{"formula": "rock-salt PbSe", "sg": "Fm-3m", "case": "(001) surface, 12.4 Å film", "xc": "SCAN", "calculated band gap [eV]": 1.25, "experiment": "bulk PbSe (Fm-3m): band gap 0.27 eV (approximate)"}
{"formula": "intermetallic PdIn₂", "case": "(010) film, t_film ≈ 7 Å, surface ∥ parent {100}_tet", "xc": "WC", "calculated band gap [eV]": 0.00}
{"formula": "Mg₃O₆Te", "sg": "R3̄", "xc": "PBEsol", "calculated band gap [eV]": 3.06}
{"formula": "AsPdSe", "case": "(110) film, t ≈ 9 Å, outermost Se atoms replaced with Te", "xc": "HSE06", "calculated band gap [eV]": 0.00}
{"formula": "Ge₃SSeTe", "sg": "P3m1", "case": "sheet, number of layers: 1", "xc": "r2SCAN+rVV10", "calculated band gap [eV]": 0.26}
{"formula": "Sb₂SnTe₄", "sg": "R3̄m", "case": "sheet, number of layers: 1", "xc": "rVV10", "calculated band gap [eV]": 0.61}
{"formula": "skippenite (Bi₂Se₂Te)", "sg": "R3̄m", "xc": "HSE06@PBE", "calculated band gap [eV]": 1.18, "experiment": "Bi2Se2Te (alloy, R-3m): band gap 0.25 eV (ARPES at 10-80 K)"}
{"formula": "ZrSnS4", "case": "(110) film, about 8 Å thick ({100} on the underlying cubic axes), with Se for the outermost S", "xc": "HSE06@PBE", "calculated band gap [eV]": 1.68}
{"formula": "Si5Ge3Sn2", "sg": "Imm2", "xc": "HSE06", "calculated band gap [eV]": 0.53}
{"formula": "CdHg₂S₃SeZn", "sg": "Pmm2", "xc": "PW91", "remark": "doubtful: the gap is so narrow that the bands may be crossed or inverted", "calculated band gap [eV]": 0.08}
{"formula": "AlGaSb2", "sg": "P-4m2", "xc": "LDA", "calculated band gap [eV]": 0.45}
{"formula": "IrMoO₅ (iridium molybdenum oxide)", "sg": "Amm2", "case": "(0 1 0) facet, slab thickness = 5.9 Å", "xc": "PBE", "calculated band gap [eV]": 0.00}
{"formula": "NbS₂Se₂Ta", "case": "sheet", "xc": "PBE", "calculated band gap [eV]": 0.00}
{"formula": "tetragonal O₂Zr(1 0 0) slab", "case": "slab thickness = 10.8 Å", "xc": "PBE", "remark": "doubtful: the cells may differ in a second way, such as a distortion that only some of them made, so their differences needn't come from the stated change", "calculated band gap [eV]": 3.52, "experiment": "bulk O2Zr (tetragonal, P42/nmc): band gap 5.8 eV"}
{"formula": "bct C", "sg": "I4/mmm", "case": "(101) surface, 6.5 Å film, hydrogen-capped", "xc": "HSE06", "calculated band gap [eV]": 3.03, "experiment": "bulk C (diamond, Fd-3m): band gap 5.3 eV (0 K)"}
{"formula": "GeSe₆Sn₂", "sg": "C2/m", "case": "sheet, number of layers: 2", "xc": "HSE06+D3(BJ)", "calculated band gap [eV]": 0.87}
{"formula": "SrS (strontium sulfide)", "case": "(110) film, t ≈ 8 Å, outermost Sr atoms replaced with Sn", "xc": "HSE06@PBE", "calculated band gap [eV]": 1.76}
{"formula": "BInP₂", "sg": "P3m1", "xc": "PBE", "calculated band gap [eV]": 0.00}
{"formula": "InAlPAs", "sg": "R3m", "case": "(11-20) surface, 6.1 Å film", "xc": "HSE06", "calculated band gap [eV]": 0.99}
{"formula": "ordered Sn₀.₅Si₀.₅O₂(1 0 0) slab", "sg": "P4̄2₁m", "case": "slab thickness = 9.1 Å", "xc": "r²SCAN", "calculated band gap [eV]": 2.75}
{"formula": "CaO₁₂Pb₂SrTi₄", "sg": "I4/mmm", "xc": "B3LYP", "calculated band gap [eV]": 3.64}
{"formula": "intermetallic Nb₂Mo₃(1 1 0) slab", "sg": "C2/m", "case": "slab thickness = 12.7 Å", "xc": "WC", "calculated band gap [eV]": 0.00}
{"formula": "Te-I(101̄1) slab", "case": "slab thickness = 9.5 Å", "xc": "PBE", "remark": "doubtful: so small a gap may close between the k-points", "calculated band gap [eV]": 0.10, "experiment": "bulk Te (P3121): band gap 0.34 eV (crystalline Te)"}
{"formula": "MoO₆Te", "sg": "P4cc", "xc": "r²SCAN", "calculated band gap [eV]": 0.77}
{"formula": "InS (indium sulfide)", "sg": "P6₃/mmc", "case": "sheet, number of layers: 4", "xc": "PBE+D3(BJ)", "calculated band gap [eV]": 1.08, "experiment": "bulk InS (Pnnm): band gap 1.9 eV (single crystal, 300 K, optical measurements)"}
{"formula": "marcasite-type RuTe₂", "sg": "Pnnm", "xc": "PBEsol", "calculated band gap [eV]": 0.26, "experiment": "RuTe2 (phase not stated): band gap 0.25 eV (thermal gap)"}
{"formula": "NbPO5", "sg": "P4/nmm", "case": "(100) surface, 6.5 Å film", "xc": "PBEsol", "calculated band gap [eV]": 2.70}
{"formula": "Al₂NP", "sg": "P4̄m2", "xc": "PBEsol+D3", "calculated band gap [eV]": 1.19}
{"formula": "ordered Hg₀.₅Zn₀.₅Se(112̄0) slab", "sg": "P3m1", "case": "slab thickness = 8.5 Å", "xc": "PBE", "calculated band gap [eV]": 1.17}
{"formula": "Sb2SeTe2", "sg": "R3m", "case": "sheet, 2 layers", "xc": "r2SCAN+D3(BJ)", "calculated band gap [eV]": 0.48, "experiment": "bulk Sb2SeTe2 (alloy, R-3m): band gap 0.38 eV (4.2 K, infrared transmission)"}
{"formula": "ordered ZnSe₀.₅Te₀.₅(112̄0) slab", "sg": "R3m", "case": "slab thickness = 4.2 Å", "xc": "HSE06@PBE", "calculated band gap [eV]": 3.21, "experiment": "bulk ZnSe0.5Te0.5 (alloy, F-43m): band gap 2.12 eV"}
{"formula": "Ba₂ZrSnO₆ (barium zirconium tin oxide)", "sg": "P4/mmm", "xc": "HSE06@PBE", "calculated band gap [eV]": 5.19, "experiment": "BaZr0.5Sn0.5O3 (alloy, Pm-3m): band gap 4.2 eV (UV-vis diffuse reflectance at room temperature)"}